First-principles data

MoIr (10-10) surface [R-3m], 6.3-Å-thick slab by revPBE -> electronic density of states near the Fermi level (within about 0.2 eV) 1.053 states/eV per atom
NaLaTe2 [R-3m] by vdW-DF-C09 (remark: doubtful: it includes the strain energy of another functional's geometry) -> heat of formation -1.40 eV per atom
In2SeS [P-3m1], sheet, 2 layers by revPBE+D3(BJ) -> energy of cleavage 0.45 J/m²
L12-ordered CoPd3 (111) surface, 8.9-Å-thick slab by DFT (PBE) (remark: doubtful) -> electronic density of states near the Fermi level (within about 0.2 eV) 1.499 states/eV per atom
Sb2STe2 [P3m1] by PBE+D3(BJ) -> lattice parameter a 4.141 angstrom, unit-cell parameter c 28.84 angstrom
CaFe2PAs (100) surface [I4mm], 3.9-Å-thick slab by DFT (LDA) (remark: doubtful) -> E_vac − E_VBM 4.96 eV
NiSi2 [Fm-3m] by DFT (PBE) -> electronic density of states near the Fermi level (within about 0.2 eV) 0.291 states/eV per atom, mean Fermi velocity ⟨v_F⟩ 6.640 10⁵ m/s
Ge4Si (100) surface [C2/m], H-terminated 5.7 Å slab by DFT (PBE) (remark: doubtful: the cell's symmetry or starting geometry may have kept it from a lower structure) -> E_vac − E_VBM 4.89 eV
Cu [Fm-3m], Ru substituting for Cu, 1 in 27 by DFT (PBEsol) -> lattice parameter a 3.583 angstrom, mean dopant–neighbour distance over the 12 closest atoms 2.551 angstrom, per-atom volume change ΔV/V_0 1.037 %
CoRuAl2 [P4/mmm], (110) surface, 8.2 Å film by DFT (PBEsol) -> electronic density of states near the Fermi level (within about 0.2 eV) 0.951 states/eV per atom
Ga2AlAs3 (11-20) surface [P3m1], 10.2-Å-thick slab by HSE06@PBE -> electron affinity χ 4.02 eV
tetragonal AgO, neutral oxygen monovacancy, 32-atom simulation cell, Ag-rich chemical potentials by PET-MAD-S 1.6 (machine-learned potential) -> defect formation enthalpy ΔH_f 0.88 eV
Hf2TiC3 [P-3m1], neutral titanium monovacancy, 24 atoms per supercell, pure elements as reference by DFT (PBEsol) (remark: doubtful: it includes the strain energy of another functional's geometry) -> defect formation enthalpy ΔH_f 9.36 eV
Ru8Ge2BP [I4mm] by optB86b-vdW -> electronic density of states near the Fermi level (within about 0.4 eV) 0.894 states/eV per atom
Pd6ZnHg [P-6m2] by DFT (r2SCAN) (remark: doubtful) -> electronic density of states near the Fermi level (within about 0.4 eV) 0.729 states/eV per atom
Pt6Li6Zn2SnGe [Fmm2] by DFT (r2SCAN) -> electronic density of states near the Fermi level (within about 0.4 eV) 0.364 states/eV per atom
GeSi2 (11-20) surface [P3m1], H-terminated 3.9 Å slab by DFT (PBE) -> E_vac − E_VBM 4.86 eV
MoN [P6_3/mmc], carbon-on-nitrogen substitution, on 1 of 16 sublattice sites by DFT (PBEsol) -> lattice parameter a 2.835 angstrom, unit-cell parameter c 11.29 angstrom, mean dopant–neighbour distance over the 6 closest atoms 2.149 angstrom, per-atom volume change ΔV/V_0 0.192 %
PtNiGe2 (010) surface [Pmc2_1], 11.9-Å-thick slab by DFT (PBEsol) -> electronic density of states near the Fermi level (within about 0.2 eV) 0.510 states/eV per atom
Sc3AlN4 [P-43m], neutral argon in an interstitial position, 32 atoms per supercell, pure elements as reference by DFT (PBEsol) -> defect formation enthalpy ΔH_f 5.38 eV
Si6SnGe5 [P31m] by PET-OMat-S (machine-learned potential) -> volume 22.9 Å^3/atom
MgZn4O5 (100) surface [I-4], 3.6-Å-thick slab by DFT (r2SCAN) -> E_vac − E_VBM 6.56 eV
In4GaAlN6 [P3m1], neutral nitrogen monovacancy (site 4 of 6), 36 atoms per supercell, pure elements as reference by revPBE+D3(BJ) (remark: doubtful: it includes the strain energy of another functional's geometry) -> defect formation enthalpy ΔH_f 1.97 eV
costibite CoSbS [Pmn21], (100) surface, 9.1 Å film by DFT (PBE) -> calculated energy band gap 0.00 eV; vs experimental value: bulk CoSbS (Pbca): band gap = 0.69 eV (polycrystal, Arrhenius slope of the intrinsic resistivity above 700 K)